trigonal elemental selenium, +0.8% (0001) biaxial strain | PBE+D3(BJ) | lowest optical phonon frequency at Γ (imaginary shown as negative): 123.4 1/cm
TaNb$_2$CO$_2$ in Cm, No. 8 | SevenNet-l3i5 (machine-learned potential) | atomic volume: 11.0 Å³ per atom
manganese germanide Mn$_3$Ge in Pm$\bar{3}$m, No. 221 | PBE | density: 8.101 g/cm³ | mean nearest-neighbor separation: 2.582 angstrom | lattice parameter a: 3.651 angstrom | smallest separation between any manganese atom and another atom: 2.582 angstrom [experimental value: a = 3.802 Å (powder, X-ray Rietveld refinement)]
WSSe in P3m1, No. 156 | PET-OMAD-S (machine-learned potential) (remark: doubtful: it includes the strain energy of another functional's geometry) | ΔE$_f$: -0.74 eV/atom
Ta$_3$SbO$_{10}$ in Pmm2, No. 25 | PBE | atomic volume: 12.8 Å³ per atom
intermetallic PtCu$_2$ in C2/m, No. 12 | PBEsol (remark: doubtful: it includes the strain energy of another functional's geometry) | ΔE$_f$: -0.09 eV/atom
intermetallic Zr$_3$Sn in Fm$\bar{3}$m, No. 225 | PBE | lowest optical phonon frequency at Γ (imaginary shown as negative): 123.5 1/cm
Cd3GaN in Pm-3m | PBEsol | B$_0$: 74 GPa
CdSnPAs in R3m, -1.6% uniaxial strain along [0001] | PBEsol | mean lateral strain ε$_{lat}$: 0.442 %
alpha-aluminum orthoarsenate, +1.6% uniaxial deformation along [0001], cell otherwise fixed | HSE06@PBE | calculated band gap: 5.66 eV
silver copper gallium antimonide Ag$_3$Cu$_3$GaSb in R3m, No. 160 | PET-OMat-S (machine-learned potential) (remark: without LO-TO splitting) | top zone-centre optical mode: 179 1/cm
Ba2Cd2BiAsF2 in P4mm | PET-MAD-S 1.6+D3(BJ) (machine-learned potential) | atomic volume: 24.7 Å³ per atom
indium gallium aluminum nitride In$_2$GaAlN$_4$ in Pm, No. 6, +3% (010) biaxial strain | PBE | maximum distance from N to its first-shell neighbors: 2.248 angstrom | ε$_⊥$ (normal to the (010) plane): -1.794 %
hafnium tantalum aluminum carbide HfTaAlC in P$\bar{3}$m1, No. 164, +1.2% strain applied along the [0001] axis | PBE | mean lateral strain ε$_{lat}$: -0.279 %
ruthenium palladium nickel silicide RuPdNiSi$_6$ in P3m1, No. 156 | MACE-MPA-0 (machine-learned potential) | stiffness matrix element C44: 28.69 GPa
intermetallic PtHg$_2$ in P4/mmm, No. 123, +3% uniaxial deformation along [110], cell otherwise fixed | WC | D(E) averaged from about 0.2 eV below to about 0.2 eV above E$_F$: 0.340 states/eV per atom | mean magnitude of the group velocity on the Fermi surface: 9.094 10⁵ m/s
GeSi$_2$N$_4$ in Cc, No. 9 | PBE0@PBE | calculated lowest direct bandgap: 5.589 eV
In4Ga4As3Sb5 in Pmm2 | PET-OMat-S (machine-learned potential) (remark: without LO-TO splitting) | top zone-centre optical mode: 219 1/cm
IrO2 in P42/mnm | LDA | D(E) averaged from about 0.2 eV below to about 0.2 eV above E$_F$: 0.464 states/eV per atom
CoPtCu in I4mm | MACE-MPA-0 (machine-learned potential) | B$_0$: 175 GPa
PtSSe, free-standing 2D crystal | PBE | electron affinity χ: 4.35 eV
LiNbO3-type ZnGeO3 in R3c | HSE06@PBE | calculated band gap: 3.05 eV
2H-plumbous iodide, -2.4% (0001) biaxial strain | PBE+D3(BJ) | lowest optical phonon frequency at Γ (imaginary shown as negative): 65.06 1/cm | mean electronic dielectric constant ε$_∞$: 6.375 | direction-averaged n(0): 2.525 [experimental value: unstrained PbI2 (P-3m1): electronic permittivity 5.9 (along c, infrared reflectivity), refractive index 2.7]
wurtzite gallium mononitride in P6$_3$mc, No. 186 | HSE06 | calculated lowest direct bandgap: 2.763 eV [experimental value: band gap 3.3 eV (0 K, direct)]
Ba$_2$FeNbO$_6$ (barium ferroniobate) in P4/mmm, No. 123 | PW91 | D(E) averaged from about 0.2 eV below to about 0.2 eV above E$_F$: 0.236 states/eV per atom | DOS spin polarization near E$_F$: -44.21 % | largest atomic spin magnetic moment: 3.502 Bohr magnetons
InScNP in P3m1, No. 156, +1.5% (0001) biaxial strain | PET-OMAD-S (machine-learned potential) | lowest optical phonon frequency at Γ (imaginary shown as negative): 93.17 1/cm
intermetallic MnFePd$_6$ in P4/mmm, No. 123 | LDA | D(E) averaged from about 0.2 eV below to about 0.2 eV above E$_F$: 0.765 states/eV per atom | DOS spin polarization near E$_F$: -5.14 % | largest atomic spin magnetic moment: 3.752 Bohr magnetons
gallium niobium carbide GaNbC$_2$ in P6$_3$mc, No. 186 | PBEsol | calculated lowest direct bandgap: 0.612 eV
Ag2SnPbI6 in P4/m | PBE | ΔE$_f$: -0.26 eV/atom
sodium platinum antimonide NaPt$_4$Sb$_2$ in R$\bar{3}$m, No. 166 | r2SCAN | atomic volume: 20.0 Å³ per atom
iron platinum boride FePtB$_2$ in Pmc2$_1$, No. 26 | PBEsol | ΔE$_f$: -0.18 eV/atom
BeO (beryllium monoxide) in P4$_2$/mnm, No. 136, -1% (001) biaxial strain | Tersoff (force field) | E$_{strained}$ − E$_{unstrained}$: 3.026 meV/atom | mean in-plane stress (negative in compression): -6.214 GPa